Computed values

Ag2BiO3 (space group Pnn2)
functional: HSE06
computed electronic band gap: 1.58 eV
measured: optical gap = 1.25 eV (roughly, at an unstated temperature, by spectroscopic ellipsometry, on a polycrystal)

RuZr$_2$Si$_2$ (space group P4/mbm)
functional: r2SCAN
V/N: 16.6 Å^3/atom

SnAg$_2$Te$_3$ (space group Cc)
functional: HSE06
computed direct band gap: 0.41 eV
computed energy gap including spin-orbit interaction: 0.20 eV
computed E$_g$^dir (with SOC): 0.20 eV
measured: SnAg2Te3 (phase not stated): band gap = 0.08 eV (thermal gap, transport)

Ga$_2$CaBr$_4$ (space group C2/m)
functional: r2SCAN+rVV10
average Bader volume per Ca atom: 13.8 Å^3
average Bader volume per Ga atom: 23.0 Å^3
average Bader volume per Br atom: 36.6 Å^3

Al$_9$Ni$_2$Y$_3$ (space group Immm)
functional: r2SCAN
real part of the relative permittivity at 633 nm: 2.9
optical dielectric constant (imaginary part, 633 nm): 23

Nb3Mn2Ga3 (space group Immm)
functional: r2SCAN
computed electronic band gap: 0.00 eV

LaPt4ZnAl2 (space group R-3m)
functional: r2SCAN
imaginary part of the dielectric constant due to interband transitions at 0.5 eV: 37
imaginary part of the dielectric constant due to interband transitions at 0.75 eV: 42
imaginary part of the dielectric constant due to interband transitions at 1 eV: 47
imaginary part of the dielectric constant due to interband transitions at 1.25 eV: 33
imaginary part of the dielectric constant due to interband transitions at 1.5 eV: 33
imaginary part of the dielectric constant due to interband transitions at 2 eV: 21

Mn$_2$NbP$_{12}$ (space group C2/c)
functional: r2SCAN
stiffness coefficient c$_{11}$: 264 GPa
stiffness coefficient c$_{12}$: 66.3 GPa
stiffness coefficient c$_{13}$: 75.9 GPa
stiffness coefficient c$_{22}$: 324 GPa
stiffness coefficient c$_{23}$: 44.2 GPa
stiffness coefficient c$_{33}$: 296 GPa

Ti5WC6 (space group C2/m)
functional: r2SCAN
resistivity × MFP, worst axis: 13.8 ×10⁻¹⁶ Ω m²

MgCd3O4 (space group Pmmm)
functional: r2SCAN
stiffness coefficient c$_{44}$: 65.3 GPa
stiffness coefficient c$_{55}$: 58.2 GPa
stiffness coefficient c$_{66}$: 65.8 GPa

Pt$_4$Ni$_3$Nb (space group I4/mmm)
functional: r2SCAN
Nb 4d contribution to N(E$_F$) in states per eV per Nb atom: 0.36
Ni 3d contribution to N(E$_F$) in states per eV per Ni atom: 1.04
Pt 5d contribution to N(E$_F$) in states per eV per Pt atom: 0.39

C$_{14}$H$_{19}$ClO (space group P2$_1$/m)
functional: r2SCAN+rVV10
Cl quadrupolar coupling magnitude: 65.8 MHz
highest-frequency Cl NQR line: 32.9 MHz